Q: What does r²SCAN give for VO2(R) (alternating spin-up and spin-down (101) planes)?
A: The net spin moment is 0.0 μB/atom.

Q: What does r²SCAN give for CsHgNiF6 (space group Imma)?
A: The net spin moment is 0.0 μB/atom.

Q: What does PBE+U give for barium monoferrite (Fe2BaS4) (space group I4/m) (uniaxial strain ∥ [100]: +2%)?
A: The net spin moment is 0.0 μB/atom.

Q: What does PBE give for PtMnS2 (space group C2/m)?
A: The net spin moment is 0.0 μB/atom.

Q: What does PBE give for FeNi (space group R-3m) (uniaxial strain ∥ [11-20]: +1%)?
A: The net spin moment is 1.5 μB/atom.
Measurements on unstrained Fe0.5Ni0.5 (alloy, Fm-3m) find a saturation moment per atom of 1.65 μB (magnetisation).

Q: What does revPBE give for Ni3Pt3CoMn (space group P-4m2)?
A: The net spin moment is 1.1 μB/atom.

Q: What does revPBE give for Fe5Pd (space group P-6m2)?
A: The net spin moment is 2.2 μB/atom.

Q: What does AM05 give for Ni (space group I4/mmm) (under 2 GPa)?
A: The net spin moment is 0.6 μB/atom.
When Ni (fcc, Fm-3m) at ambient pressure is measured, the saturation moment per atom is 0.61 μB (298 K).

Task: estimate the vdW-DF-C09 result for Co8NbTa2Ti (space group P3m1).
Answer: net spin moment 0.1 μB/atom

Task: estimate the PBEsol result for FeCoNi (space group Imm2) (-1% uniaxial strain along [010]).
Answer: net spin moment 1.6 μB/atom
Experimentally, unstrained Fe0.3333Co0.3333Ni0.3333 (alloy, Fm-3m) has a saturation moment per atom of 1.7 μB (5 K, SQUID magnetometry).

Task: estimate the r²SCAN result for Mn3NiNaO8 (space group Cm).
Answer: net spin moment 0.8 μB/atom

Q: What does PBE+D3(BJ) give for MoTaV2S8 (space group P-6m2) (+1.5% isotropic strain within the (0001) plane)?
A: The net spin moment is 0.2 μB/atom.